First-principles data

[PBEsol] zincblende mercury telluride (remark: doubtful): mean lattice thermal conductivity at 300 K = 2.280 W/(m K), mean lattice thermal conductivity at 300 K with a single isotope of each element = 2.291 W/(m K) [expt.: thermal conductivity = 2.5 W/(m K) (300 K)]
[optB88-vdW] tetragonal YScTi (space group No. 107), fixed YScZr cell: computed band gap = 0.00 eV
[r2SCAN] hexagonal ScSeH (space group No. 187): mean electron effective mass = 0.29 electron masses
[SevenNet-l3i5 (machine-learned potential)] rhombohedral MnCo₃ (space group No. 166), fixed RuCo₃ cell (remark: without LO-TO splitting): highest zone-center phonon frequency = 366 cm⁻¹